Simulation summary

orthorhombic Sr3CoNbO7 (No. 41) by DFT-r2SCAN => ΔH_f -2.77 eV/atom
(1 1 1) cubic V3Co20B6 surface (No. 225) by DFT-r2SCAN => surface energy γ 2.63 J/m2
orthorhombic CaCd3O4 (No. 65) by AFQMC on cohesion (against r²SCAN) => AFQMC correction to E_coh -0.04 eV/atom
trigonal ScInTe3 (No. 156) by optB86b-vdW => mass density 5.44 g/cc, energy above the convex hull of competing phases 22 meV per atom
3C-SiC (F-43m) by DFT-r2SCAN => ΔH_f -0.30 eV/atom [observed: formation enthalpy -65.3 kJ/mol (β, cubic, 298 K)]
(20-21) hexagonal VFeSb surface (No. 194) by DFT-r2SCAN => surface energy γ 0.79 J/m2
(10-10) hexagonal SrPt2B surface (No. 180) by DFT-r2SCAN => surface energy γ 1.13 J/m2
(10-10) trigonal Ba5Pt2O9 surface (No. 150) by DFT-r2SCAN => surface energy γ 0.94 J/m2
rhombohedral Hf6O (No. 148) by DFT-r2SCAN => net magnetization 0.00 Bohr magnetons per atom
monoclinic La5Ir2 (No. 15) by DFT-r2SCAN => mass density 8.36 g/cc, energy above the convex hull of competing phases -2 meV per atom, cohesive energy per atom 5.45 eV/atom, D(E_F) 1.02 per eV per atom
monoclinic La2MgTiO6 (No. 14), spin-restricted by DFT-r2SCAN => volume 12.2 Å³/atom [observed: La2MgTiO6 (P21/c): volume 12.10 Å³/atom (diffraction)]
MnInO3 (P63/mmc) by DFT-r2SCAN => shear modulus G 70 GPa, modulus of elasticity in tension 188 GPa
hexagonal Y2FeIr3 (No. 194) by DFT-r2SCAN => shear modulus G 67 GPa, modulus of elasticity in tension 179 GPa
YIn2Pb (P4/mmm) by revTPSS => ΔH_f -0.44 eV/atom
orthorhombic Cs2CuTaSe4 (No. 70) by HSE06 with spin-orbit coupling => calculated bandgap energy 2.83 eV
orthorhombic MnV2O5 (No. 63) by DFT-HSE06 => maximum magnetic moment on an individual atom 4.14 Bohr magnetons, net magnetization 0.00 T, E(lowest non-FM order) − E(FM) -12 meV per magnetic atom
(2 0 1) monoclinic Ba2Ti6O13 surface (No. 12) by DFT-r2SCAN => surface energy γ 1.00 J/m2
InAl2As3 (Cc) by DFT-r2SCAN => shear modulus G 39 GPa, modulus of elasticity in tension 99 GPa
cubic Na2PtH6 (No. 225) by DFT-r2SCAN => volume 10.7 Å³/atom
Na2Se2 (P63/mmc) by DFT-HSE06 => calculated bandgap energy 1.47 eV
(1 0 0) orthorhombic BaLu2Te4 surface (No. 62) by DFT-r2SCAN => E_vac − E_VBM 4.41 eV
(0 1 0) orthorhombic PbUO2(SeO3)2 surface (No. 26) by DFT-r2SCAN => surface energy γ 0.22 J/m2
(10-10) trigonal Fe4CoAl surface (No. 156) by DFT-r2SCAN => surface energy γ 2.56 J/m2
tetragonal LaVO4 (I41/amd) by DFT-r2SCAN => volume 15.2 Å³/atom [observed: LaVO4 (P21/c): volume 13.91 Å³/atom (diffraction)]
monoclinic AgIr(SO4)2 (No. 12) by r²SCAN+rVV10 => ΔH_f -1.11 eV/atom
Co4Ga3Ge (Im-3m) by DFT-r2SCAN (remark: the magnetic order is undecided) => net magnetization 0.00 Bohr magnetons per atom
NbVSi4 (P2) by DFT-r2SCAN => ΔH_f -0.47 eV/atom
cubic Rb2Te by DFT-HSE06 => calculated bandgap energy 2.66 eV [observed: Rb2Te (phase not stated): band gap 3.3 eV]
(02-21) rhombohedral Fe3Sn2 surface (No. 166) by DFT-PBEsol => WF 4.54 eV
(1 1 0) cubic IrIn2 surface (No. 225) by DFT-r2SCAN => WF 4.25 eV
Hf4GaN2 (P63/mmc), (20-21) surface by DFT-r2SCAN => WF 3.84 eV
W2C (P-31m), (10-10) surface by DFT-r2SCAN => surface energy γ 3.16 J/m2